At the HSE06 level, the SnTi$_{2}$O$_{6}$(11-20) surface [P-31m] (t$_{film}$ = 10.0 Å) shows a calculated minimum direct band gap of 4.018 eV.

At the MS2 level, the (100) surface of Ba2CaB2S6 [C2/m] (9.9 Å film) shows a calculated minimum direct band gap of 2.552 eV.

According to HISS+SOC, a (100)-oriented film of CaK$_{2}$Br$_{4}$ (~12 Å thick, indexed on the ordered crystal's axes, outermost Br replaced by Cl) has a calculated minimum direct band gap of 5.788 eV.

According to HSE06, the In$_{2}$MgSe$_{4}$(101) surface [I-42m] (t$_{film}$ = 5.2 Å) has a calculated minimum direct band gap of 2.532 eV.

At the HSE03 level, the Cu$_{2}$SrSiS$_{4}$(100) surface [I-42m] (t$_{film}$ = 6.1 Å) shows a calculated minimum direct band gap of 2.337 eV. Experiment gives bulk Cu2SrSiS4 (P31) a smallest direct gap of 3.4 eV (powder, diffuse reflectance).

At the HSEsol level, Ba2SeTe [R-3m] shows a calculated minimum direct band gap of 2.689 eV.

At the HSE12s+SOC level, HgCa$_{2}$Br$_{6}$ [C2/m] shows a calculated minimum direct band gap of 3.275 eV.

At the evGW0@PBEsol level, alpha-MgCl$_{2}$ shows a calculated minimum direct band gap of 8.362 eV. When it is measured, the band gap is 7.5 eV (estimated from Cl K X-ray emission and absorption spectra).